First-principles data

PbCdSTe [Pmmn] by DFT-PBE -> density 7.152 g/cm3, mean nearest-neighbour (NN) spacing 2.898 Å, unit-cell parameter a 4.286 Å, unit cell dimension b 6.025 Å, unit-cell parameter c 8.617 Å, ⟨d<sub>NN</sub>⟩ (Cd site, 6-fold coordination) 2.984 Å
ordered Sn<sub>0.5</sub>Ge<sub>0.5</sub>S [R-3m] by DFT-PBEsol -> density 5.002 g/cm3, mean nearest-neighbour (NN) spacing 2.734 Å, unit-cell parameter a 3.902 Å, unit-cell parameter c 19.29 Å, ⟨d<sub>NN</sub>⟩ (S site, 6-fold coordination) 2.770 Å
In<sub>4</sub>NPAs<sub>2</sub> [P1], 50% unlike-species pairs, P1 ordering by DFT (r2SCAN) -> density 5.635 g/cm3, mean nearest-neighbour (NN) spacing 2.388 Å, unit-cell parameter a 7.079 Å, unit cell dimension b 8.167 Å, unit-cell parameter c 8.176 Å
CuZnO2 [P3m1] by DFT-PBE -> density 5.525 g/cm3, mean nearest-neighbour (NN) spacing 1.981 Å, unit-cell parameter a 3.246 Å, unit-cell parameter c 10.60 Å, ⟨d<sub>NN</sub>⟩ (Cu site, 4-fold coordination) 1.982 Å
SbCrO<sub>3</sub> [P4mm] by rev-vdW-DF2 -> density 6.309 g/cm3, mean nearest-neighbour (NN) spacing 1.998 Å, unit-cell parameter a 3.849 Å, unit-cell parameter c 3.940 Å, ⟨d<sub>NN</sub>⟩ (Cr site, 5-fold coordination) 1.933 Å
delta-tungsten mononitride [P-6m2] by DFT-PBE -> density 15.83 g/cm3, mean nearest-neighbour (NN) spacing 2.205 Å, unit-cell parameter a 2.871 Å, unit-cell parameter c 2.907 Å, ⟨d<sub>NN</sub>⟩ (W site, 6-fold coordination) 2.205 Å [experiment: density 15940 kg/m³ (hexagonal), a = 2.893, c = 2.826 Å (delta, hexagonal)]
CoNiGeSi [Pmn2<sub>1</sub>] by DFT-PBEsol -> density 7.414 g/cm3, mean nearest-neighbour (NN) spacing 2.284 Å, unit-cell parameter a 3.206 Å, unit cell dimension b 5.269 Å, unit-cell parameter c 5.790 Å, ⟨d<sub>NN</sub>⟩ (Co site, 10-fold coordination) 2.501 Å
Sr<sub>2</sub>ZrRuO<sub>6</sub> [I4/m] by DFT-PBE -> density 5.809 g/cm3, mean nearest-neighbour (NN) spacing 2.136 Å, unit-cell parameter a 5.697 Å, unit-cell parameter c 8.164 Å, d<sub>min</sub>(Ru–any atom) 1.997 Å
PbAs<sub>2</sub>O<sub>6</sub> [P-31m] by DFT-PBEsol -> density 6.538 g/cm3, mean nearest-neighbour (NN) spacing 1.932 Å, unit-cell parameter a 4.925 Å, unit-cell parameter c 5.478 Å, ⟨d<sub>NN</sub>⟩ (Pb site, 6-fold coordination) 2.537 Å [experiment: density 6.42 g/cm³ (288 K), a = 4.87, c = 5.49 Å (PbSb2O6 type)]
ZnBi2GeO6 [R3] by DFT-PBEsol -> density 8.877 g/cm3, mean nearest-neighbour (NN) spacing 2.007 Å, unit-cell parameter a 5.555 Å, unit-cell parameter c 13.69 Å, ⟨d<sub>NN</sub>⟩ (Ge site, 6-fold coordination) 1.925 Å
AlB<sub>3</sub>P<sub>4</sub> [Pmm2] by PBE+D3(BJ) -> density 2.245 g/cm3, mean nearest-neighbour (NN) spacing 1.912 Å, unit-cell parameter a 3.343 Å, unit cell dimension b 6.790 Å, unit-cell parameter c 5.973 Å, mean first-shell distance at the P site 1.913 Å
MgCo<sub>2</sub> [P6<sub>3</sub>/mmc], ferromagnetic (11-20) sheets with alternating magnetization by DFT (LDA) -> density 6.668 g/cm3, mean nearest-neighbour (NN) spacing 2.425 Å
SrNi<sub>2</sub>As<sub>2</sub> [I4/mmm] by DFT-PBE -> density 6.408 g/cm3, mean nearest-neighbour (NN) spacing 2.561 Å, unit-cell parameter a 4.155 Å, unit-cell parameter c 10.65 Å, ⟨d<sub>NN</sub>⟩ (Sr site, 16-fold coordination) 3.341 Å [experiment: a = 4.137, c = 10.188 Å (ThCr2Si2-type tetragonal, single crystal, 124 K, single-crystal x-ray diffraction)]
titanium(IV) oxide-II [Pbcn] by DFT-PBEsol -> density 4.348 g/cm3, mean nearest-neighbour (NN) spacing 1.871 Å, unit-cell parameter a 4.541 Å, unit cell dimension b 5.498 Å, unit-cell parameter c 4.886 Å, ⟨d<sub>NN</sub>⟩ (Ti site, 7-fold coordination) 2.130 Å [experiment: density 4.33 g/cm³ (columbite TiO2-II), a = 4.531, b = 5.501, c = 4.906 Å (powder, on the paper's own axes)]
Ti<sub>3</sub>Ag [Pm-3m], +2% biaxial strain parallel to (001) by DFT-PBE -> density 6.001 g/cm3, mean nearest-neighbour (NN) spacing 2.887 Å, d<sub>min</sub>(Ag–first shell) 2.887 Å, distance from silver to the furthest atom in its first coordination sphere 2.955 Å, ε<sub>zz</sub> (z normal to the (001) plane) -2.787 %
Mg<sub>5</sub>ZnS<sub>6</sub> [Cmmm] by DFT-PBE -> density 2.977 g/cm3, mean nearest-neighbour (NN) spacing 2.587 Å, unit-cell parameter a 5.207 Å, unit cell dimension b 15.61 Å, unit-cell parameter c 5.206 Å, ⟨d<sub>NN</sub>⟩ (S site, 6-fold coordination) 2.603 Å
rock-salt AgF [Fm-3m], -2.4% uniaxial strain along [001] by DFT (LDA) -> density 7.696 g/cm3, mean nearest-neighbour (NN) spacing 2.337 Å, d<sub>min</sub>(F–first shell) 2.337 Å, distance from fluorine to the furthest atom in its first coordination sphere 2.420 Å, mean transverse strain ε<sub>trans</sub> 1.099 % [experiment: unstrained AgF (rock salt (B1), Fm-3m): density 7.076 g/cm³]
trigonal Ga4S2SeTe [No. 156] by PBE+D3(BJ) (remark: doubtful) -> density 4.730 g/cm3
SrCaCo<sub>4</sub>As<sub>4</sub> [C2/m] by DFT-PBEsol -> density 6.673 g/cm3, mean nearest-neighbour (NN) spacing 2.464 Å, unit-cell parameter a 11.19 Å, unit cell dimension b 3.973 Å, unit-cell parameter c 7.942 Å, lattice angle β of the conventional cell 110.8 degrees
MnPbO<sub>4</sub> [Cmmm] by DFT-PBE -> density 7.485 g/cm3, mean nearest-neighbour (NN) spacing 1.962 Å, unit-cell parameter a 6.697 Å, unit cell dimension b 6.819 Å, unit-cell parameter c 3.169 Å, ⟨d<sub>NN</sub>⟩ (Pb site, 6-fold coordination) 2.180 Å
Pb<sub>2</sub>ScTaO<sub>6</sub> (lead scandium tantalum oxide) [Pmm2] by DFT-PBE -> density 8.614 g/cm3, mean nearest-neighbour (NN) spacing 2.061 Å, unit-cell parameter a 4.046 Å, unit cell dimension b 8.197 Å, unit-cell parameter c 4.280 Å, ⟨d<sub>NN</sub>⟩ (Pb site, 12-fold coordination) 2.947 Å
ordered Mg<sub>0.75</sub>Zn<sub>0.25</sub>Se [P-6m2] by DFT-PBEsol -> density 3.965 g/cm3, mean nearest-neighbour (NN) spacing 2.558 Å, unit-cell parameter a 4.431 Å, unit-cell parameter c 11.19 Å, ⟨d<sub>NN</sub>⟩ (Se site, 5-fold coordination) 2.654 Å
SnCoH<sub>3</sub> [Cmcm] by DFT-PBE -> density 5.412 g/cm3, mean nearest-neighbour (NN) spacing 1.477 Å, unit-cell parameter a 3.281 Å, unit cell dimension b 14.13 Å, unit-cell parameter c 4.783 Å, ⟨d<sub>NN</sub>⟩ (Sn site, 9-fold coordination) 2.638 Å
V<sub>6</sub>BiSb [P-6m2] by DFT-PBE -> density 8.280 g/cm3, mean nearest-neighbour (NN) spacing 2.576 Å, unit-cell parameter a 5.659 Å, unit-cell parameter c 4.602 Å, ⟨d<sub>NN</sub>⟩ (V site, 12-fold coordination) 2.810 Å